Compound & Space group & System & observed & Theory & Remark & Result \\
\hline
rhombohedral Pt2Cu3 & #166 & -2.4% equibiaxial strain in (0001) & - & GGA-PBEsol & - & volume 13 Å3/atom \\
rock-salt InN & Fm-3m & +6.75% shear strain between [110] and [001] & - & vdW-DF3-opt2 & - & lowest zone-center optical phonon frequency (negative if imaginary) 259.4 cm⁻¹ \\
cubic dimagnesium silicide & #225 & [001] axis strained uniaxially by -3.6% & - & r²SCAN & - & lowest zone-center optical phonon frequency (negative if imaginary) 260.8 cm⁻¹ \\
tetragonal BaAuCdGe2 & #119 & - & - & r²SCAN & - & D(E) averaged from about 0.2 eV below to about 0.2 eV above EF 0.259 states/eV per atom; orientationally averaged unscreened plasma frequency 4.529 eV; unscreened plasma energy in the basal plane 4.529 eV; c-axis Drude plasma frequency 4.528 eV; ρ0λ averaged over transport directions 20.17 10⁻¹⁶ Ω m²; bulk resistivity × MFP, basal plane 20.12 10⁻¹⁶ Ω m² \\
tetragonal Pd2PtAl & #123 & - & - & PET-OMAD-S (machine-learned potential) & - & heat of formation -0.6 eV per atom \\
rhombohedral AuSn2 & #166 & strained +2.25% in shear between [11-20] and [0001] & - & r²SCAN & - & D(E) averaged from about 0.2 eV below to about 0.2 eV above EF 0.473 states/eV per atom; Fermi velocity averaged over the Fermi surface 9.864 10⁵ m/s; energy relative to the unstrained structure 0.235 meV/atom; shear stress 0.123 GPa \\
orthorhombic Ta4C3Si & #25 & - & - & SevenNet-l3i5 (machine-learned potential) & doubtful: it relaxed to a cell whose proportions differ from the given one's by over 8% & modulus of rigidity (Hill average) 37.28 GPa; Hill-averaged Young's modulus 106.5 GPa; Poisson's ratio from the Hill-averaged bulk and shear moduli 0.428; longitudinal wave speed cL in a polycrystal 4.884 km/s; aggregate shear-wave velocity VS 1.727 km/s; elastic Debye temperature θD 248.0 K \\
hexagonal Al5C3N & #186 & +1.5% equibiaxial strain in (10-10) & - & LDA & - & computed Eg (direct) 1.587 eV \\
tetragonal Li2TlAlSe4 & #82 & -3% equibiaxial strain in (001) & - & r²SCAN & - & static dielectric constant ε0 10 \\
Be3Zn2SeTe4 & R3m & -2.25% uniaxial strain along [11-20] & - & r²SCAN & - & energy relative to the unstrained structure 3.584 meV/atom; uniaxial stress (tension positive) -2.179 GPa \\
tetragonal CaGaN & #131 & - & CaGaN (P4/nmm): volume 16.05 Å³/atom (diffraction) & r2SCAN+SOC & - & volume 17 Å3/atom \\
monoclinic Y4PAsBiSb & #10 & - & - & r2SCAN+SOC & - & D(E) averaged from about 0.2 eV below to about 0.2 eV above EF 0.140 states/eV per atom \\
tetragonal SrCaNi2Si2 & #99 & - & - & r²SCAN & - & volume 20 Å3/atom \\
ZnGa2GeO6 & P-3m1 & - & - & HSE06+D3(BJ) & - & computed energy band gap 1.3 eV \\
monoclinic Ba3MoO6 & #12 & +0.75% equibiaxial strain in (001) & - & SevenNet-l3i5 (machine-learned potential) & - & volume 18 Å3/atom \\
monoclinic TaNb3B4 & #8 & - & - & r²SCAN & - & mean bond length between the Ta site and its 7 nearest neighbours 2.435 Å \\
monoclinic Au2AgZn & #12 & - & - & GGA-PBEsol & - & D(E) averaged from about 0.2 eV below to about 0.2 eV above EF 0.280 states/eV per atom; Fermi velocity averaged over the Fermi surface 10.56 10⁵ m/s; modulus of rigidity (Hill average) 29.58 GPa; Hill-averaged Young's modulus 82.96 GPa; orientationally averaged unscreened plasma frequency 7.833 eV; ρ0λ averaged over transport directions 9.650 10⁻¹⁶ Ω m² \\
MoPt & Pmma & -0.8% biaxial strain in the (010) plane & - & LDA & - & D(E) averaged from about 0.2 eV below to about 0.2 eV above EF 0.764 states/eV per atom; Fermi velocity averaged over the Fermi surface 3.583 10⁵ m/s \\
trigonal LiZrSe2 & #164 & [0001] axis strained uniaxially by -0.75% & - & r²SCAN & - & a 3.748 Å; c 6.617 Å; crystal density 5.283 g/cm^3; ⟨dNN⟩ 2.721 Å; shortest center-to-vertex distance in the Li coordination polyhedron 2.717 Å; first-shell Li bond distance (max.) 2.717 Å \\
orthorhombic Cs2Cu2SSe & #38 & - & - & GGA-PBEsol & without LO-TO splitting & highest optical phonon frequency at Γ 409 cm⁻¹ \\
monoclinic HgZn3Te4 & #8 & - & - & GGA-PBEsol & - & harmonic mean of the directional hole effective masses 0.150 m0; modulus of rigidity (Hill average) 20.31 GPa; Hill-averaged Young's modulus 53.30 GPa; maximum zone-centre vibrational frequency of the computational cell 181.7 cm⁻¹; Poisson's ratio from the Hill-averaged bulk and shear moduli 0.312; longitudinal wave speed cL in a polycrystal 3.413 km/s \\
tetragonal CdIn2GeN4 & #121 & - & - & GGA-PBEsol & - & elastic stiffness constant C44 90.04 GPa; Poisson's ratio from the Hill-averaged bulk and shear moduli 0.317; longitudinal wave speed cL in a polycrystal 5.747 km/s; aggregate shear-wave velocity VS 2.975 km/s; elastic Debye temperature θD 409.3 K \\
monoclinic Zn2SnTe2Se2 & #3 & - & - & PBEsol+U & - & mixing energy relative to Zn2SnSe4 and Zn2SnTe4 in the P-42m structure 15.03 meV/atom \\
cubic PtNiAl2 & #225 & - & - & HSE06 & - & D(E) averaged from about 0.2 eV below to about 0.2 eV above EF 0.268 states/eV per atom; Fermi velocity averaged over the Fermi surface 11.27 10⁵ m/s \\